Simulation summary

crystal & symmetry & case & functional & result & expt. \\
\hline
LaMnSbO$_6$ & No. 149 & P = 6 GPa & PBEsol+SOC & net magnetization 0.33 μB/atom & - \\
Ba$_3$Ta$_2$CrO$_9$ & No. 164 & -2% strain applied along the [0001] axis & r2SCAN+rVV10 & density of electronic states g(E) within roughly 0.4 eV on either side of the Fermi level 0.133 states/eV per atom; spin polarisation near the Fermi level -70.96 %; largest local magnetic moment (spin contribution) 2.300 μB; strain energy per atom 4.522 meV atom⁻¹; uniaxial stress (tension positive) -5.567 GPa & - \\
CuSnSb & F-43m & - & HSE06 & formation energy 0.06 eV per atom & - \\
indium fluoride & No. 167 & -1% biaxial strain parallel to (0001) & MACE-MPA-0+D3(BJ) (machine-learned potential) & cell volume per atom 15.2 A^3/atom & unstrained InF3 (R-3c): volume 15.19 Å³/atom (diffraction) \\